Simulation summary

formula & symmetry & system & method & remark & result & experiment \\
\hline
triclinic GaPt$_3$Ba$_3$ & #2 & lanthanum atom occupying a barium lattice site (LaBa) (next to 2 Ga and 6 Pt), 1 out of 12 & r2SCAN & - & unit-cell edge length a 4.438 Å; length of lattice vector b 6.359 Å; unit-cell parameter c 15.04 Å; mean dopant-site bond length (CN = 8) 3.247 Å; volume change per atom -1.096 % & - \\
monoclinic In$_6$Pd$_6$Ca & #12 & neutral indium vacancy defect (VIn) (14-fold site), 26-atom supercell, referenced to the pure elements & r2SCAN & - & defect formation energy 1.8 eV & - \\
scheelite-type MoCaO$_4$ & - & - & HISS & - & theoretical maximum bandgap in the neighbourhood of the Fermi energy 5.598 eV; theoretical energy gap between occupied and unoccupied states 5.598 eV & band gap 3.79 eV (tetragonal scheelite, powder, UV-vis diffuse reflectance) \\
Hg2SnSiAs4 & I-4 & (100) surface, 9.0 Å film & PBEsol & - & ionisation energy 4.9 eV & - \\
orthorhombic BiSrAs & #63 & - & HSEsol & doubtful & mean density of states in a window of roughly ±0.4 eV centred on E$_F$ 0.296 states/eV per atom & - \\
orthorhombic InMgCa & #62 & (001) surface, 13.1 Å thick film & MACE-MPA-0 (machine-learned potential) & - & surface energy γ 0.7 J/m² & - \\
Sr2Mo3WS12 & C2 & - & PBEsol & - & CBM effective mass 0.37 m_0 & - \\
In3AlSb4 & Fmm2 & - & r2SCAN & - & unit-cell edge length a 9.136 Å; length of lattice vector b 9.141 Å; unit-cell parameter c 12.89 Å; theoretical density 5.295 g/cc; mean nearest-neighbor separation 2.742 Å; average distance d$_{avg}$ from Al to the 4 nearest atoms 2.687 Å & - \\